DFT results

| compound | space group | case | functional | remark | result | experiment |
|---|---|---|---|---|---|---|
| Al2 Ge2 Y1 | P3̄m1 | Bi-on-Ge substitution, 1 of 12 replaced | revTPSS | - | density of states within about 0.4 eV of the Fermi level 0.322 states/eV per atom | - |
| Mo1 N2 W1 | P6̄m2 | (112̄0) facet, 8.5 Å thin film | DFT (PBE) | - | work function 4.38 eV | - |
| Co2Pd | P-3m1 | - | DFT (PBEsol) | - | density of states within about 0.4 eV of the Fermi level 1.041 states/eV per atom; spin polarisation near the Fermi level -62.29 %; largest spin moment on one atom 1.829 μB | - |
| Bi1 Ge1 Sb1 Te4 | R3m | ultrathin sheet, layer count 1 | rev-vdW-DF2 | doubtful | ionization potential 5.35 eV | - |
| TaSiC2 | P63mc | B substituting for Si, 1 in 8 | PET-MAD-S 1.6 (machine-learned potential) | - | substitution energy 1.49 eV | - |
| TaSi2C3 | P3m1 | (11-20) surface, 7.9 Å film | DFT-LDA | - | theoretical band gap 0.00 eV | - |
| cassiterite (SnO₂) | - | - | revPBE+D3(BJ) | - | volume 12.5 Å³ per atom | volume = 11.92 Å³/atom (diffraction) |
| rock-salt ZnO | Fm-3m | - | rigid-ion Morse (force field) | - | longitudinal speed of sound in a polycrystal 6.784 km/s; transverse speed of sound in a polycrystal 3.912 km/s; elastic Debye temperature 620.4 K | ZnO (P63mc): longitudinal speed of sound = 6.4 km/s (300 K), transverse speed of sound = 2835 m/s (ceramic, microwave sintered, extrapolated to zero porosity, ultrasonic velocity); ZnO (wurtzite, P63mc): Debye temperature = 419.1 K (298 K, from elastic constants, Hill average of single-crystal elastic constants, ultrasonic pulse) |
| polar orthorhombic ZrO₂ | - | - | DFT (PBE) | - | formation energy -3.41 eV per atom | ZrO2 (phase not stated): formation enthalpy = -258.2 kcal/mol (298 K) |
| Hf1 O4 Ti1 | P2₁/m | (010) facet, 5.5 Å thin film | HSEsol | doubtful: the cell's symmetry or starting geometry may have kept it from a lower structure | theoretical smallest direct gap 5.275 eV | - |
| Cd1 O2 Zn1 | R3m | P-on-O substitution (next to 1 Cd and 3 Zn), 7.14% P substitution | PBE+D3(BJ) | - | largest spin moment on one atom 0.486 μB | - |
| As3 P1 Te4 Th4 | I4̄2m | - | SevenNet-l3i5 (machine-learned potential) | - | shear modulus (Hill average) 23.02 GPa; Young's modulus (Hill average) 62.20 GPa; highest zone-centre vibration of the computed cell 238.9 cm⁻¹; Poisson's ratio (Hill average) 0.351; longitudinal speed of sound in a polycrystal 3.415 km/s; transverse speed of sound in a polycrystal 1.637 km/s | - |